Calculated properties

- GaBNP (P3m1), ε_biax = +1.2% in the (0001) plane: DFT-PBEsol elastic constant C13 44.93 GPa, elastic constant C33 422.9 GPa, elastic constant C44 83.95 GPa, energy relative to the unstrained cell 4.109 meV/atom, mean in-plane stress, positive in tension 4.825 GPa, Poisson's ratio (Hill average) 0.199
- diamond-cubic Ge, under an applied pressure of 6 GPa: Tersoff (force field) volume 21.1 Å³/atom; vs measured: Ge (Fd-3m) at ambient pressure: volume = 22.63 Å³/atom (diffraction)
- SbAuPdSn (P3m1): SevenNet-l3i5 (machine-learned potential) elastic constant C44 15.72 GPa, Poisson's ratio (Hill average) 0.415, longitudinal speed of sound in a polycrystal 3.259 km/s, transverse speed of sound in a polycrystal 1.240 km/s, elastic Debye temperature 148.5 K
- antifluorite Mg2Si, ε_biax = -0.5% in the (110) plane: DFT (LDA) energy relative to the unstrained cell 0.606 meV/atom, mean in-plane stress, positive in tension -0.724 GPa